| Crystal | Symmetry | Case | Theory | Remark | Result | experiment |
|---|---|---|---|---|---|---|
| B2 PdCu | - | - | PBEsol | - | V/N 13.0 Å3/atom | volume 13.34 Å³/atom (diffraction) |
| orthorhombic indium gallium arsenide In2GaAs3 | Imm2, No. 44 | +4.5% shear strain between [001] and [100] | PET-OMat-S (machine-learned potential) | without LO-TO splitting | highest Γ-point phonon frequency 234 cm⁻¹ | - |
| tetragonal indium aluminum fluoride InAl2F9 | P4/mmm, No. 123 | at 1.5 GPa | PBEsol | - | V/N 13.8 Å3/atom | - |
| Ga5PAs4 | R3m | +2% biaxial strain in the (0001) plane, other dimensions held | CHGNet 0.3.0 (machine-learned potential) | - | total energy per atom referenced to zero strain 5.111 meV per atom; mean in-plane stress (negative in compression) 1.593 GPa | - |